According to PBE, PbSSeSn (space group Pmm2, No. 25) (+3.6% [100]/[010] shear strain) has a strain energy of 1.863 meV/atom and a τ of 0.596 GPa.
According to SevenNet-l3i5 (machine-learned potential), Br6Cs2GaLi (space group P4/mmm, No. 123) has a Voigt–Reuss–Hill shear modulus of 8.41 GPa, a VRH Young's modulus of 20.99 GPa, a second-order elastic constant C11 of 31.56 GPa, a second-order elastic constant C12 of 12.81 GPa, a second-order elastic constant C13 of 7.74 GPa and a second-order elastic constant C33 of 15.41 GPa.
According to PBE, LiNaO6Sn4 (space group P-3m1, No. 164) (at the lattice parameters of NaLiTi4O6) has a calculated electronic band gap of 0.00 eV.
According to PBEsol, hcp silver (space group P63/mmc, No. 194) ((10-10)-plane biaxial strain: +2.4%, cell clamped out of plane) has a calculated electronic band gap of 0.00 eV. In experiments on unstrained Ag (Fm-3m), the band gap is 0 eV (a metal, no gap).
At the PBE+D3(BJ) level, Mo2S3Se (space group P3m1) (remark: without LO-TO splitting) shows a highest phonon wavenumber at q = 0 (without LO–TO splitting) of 462 cm⁻¹.
According to PBE, B2 AgSc has a D(E) averaged from about 0.2 eV below to about 0.2 eV above E_F of 0.841 states/eV per atom and a Fermi-surface average of v_F of 4.415 10⁵ m/s.
At the MEAM (force field) level, 9R lithium (ε_[0001] = +1%, uniaxial) shows a volume of 21.4 A^3/atom. When unstrained Li (R-3m) is measured, the volume is 21.06 Å³/atom (20 K, diffraction).
According to rev-vdW-DF2, Ga2LaPd (space group Cmmm, No. 65) (pressurized to 9 GPa) has a D(E) averaged from about 0.2 eV below to about 0.2 eV above E_F of 0.617 states/eV per atom.